Compound	Symmetry	Theory	Volume [Å³/atom]	observed
Cs2HfF6	#164	PET-MAD-S 1.6 (machine-learned potential)	19	volume 19.65 Å³/atom (diffraction)
BaB2GeO6	R-3	DFT-r2SCAN	12	-